According to r2SCAN+rVV10, trigonal sodium lithium zinc sulfide (NaLiZnS2) (space group P3m1, trigonal) has a V/N of 18 Å³/atom.
At the GGA-PBE level, rhombohedral potassium ruthenium oxide (KRuO3) (space group R-3, rhombohedral) shows a V/N of 15 Å³/atom.
According to r2SCAN+U, triclinic Pb8BeMn8O11(BO3)7 (space group P1, triclinic) has a V/N of 12 Å³/atom.
According to r²SCAN, Re2NiIr3 (space group P-62m) has a V/N of 14 Å³/atom.
According to r²SCAN, PtPb4 (space group P4/nbm) has a V/N of 28 Å³/atom. Measurements on it find a volume of 26.55 Å³/atom (diffraction).
At the rev-vdW-DF2 level, cubic cesium magnesium iodide (space group Pm-3m, cubic) shows a V/N of 40 Å³/atom.
According to r²SCAN, thortveitite-type cadmium pyrovanadate has a V/N of 14 Å³/atom. Experimentally, Cd2V2O7 (P-1) has a volume of 12.79 Å³/atom (296 K, diffraction).
According to r2SCAN+rVV10, tetragonal magnesium gallium selenide (space group I-4, tetragonal) has a V/N of 25 Å³/atom.
According to r²SCAN, rhombohedral strontium zinc fluoride (Sr2ZnF6) (space group R-3, rhombohedral) has a V/N of 14 Å³/atom.
According to r²SCAN, Li2MoReAl2 (space group P4/nmm) has a V/N of 16 Å³/atom.
According to r2SCAN+rVV10, monoclinic HgPt(CN)2 (space group P2_1, monoclinic) has a V/N of 21 Å³/atom.
At the r2SCAN+rVV10 level, triclinic Tl3CdSbO5 (space group P1, triclinic) shows a V/N of 19 Å³/atom.
According to rev-vdW-DF2, TlSc2AsSe2 (space group P-3m1) has a V/N of 24 Å³/atom.
According to r2SCAN+U, monoclinic rubidium hexafluorocobaltate(III) (space group P2_1/c, monoclinic) has a V/N of 18 Å³/atom.
According to r2SCAN+U+rVV10, VCl2 (space group Fd-3m) has a V/N of 22 Å³/atom.
At the r2SCANh level, trigonal potassium titanium chloride (KTi3Cl6) (space group P-31m, trigonal) shows a V/N of 26 Å³/atom.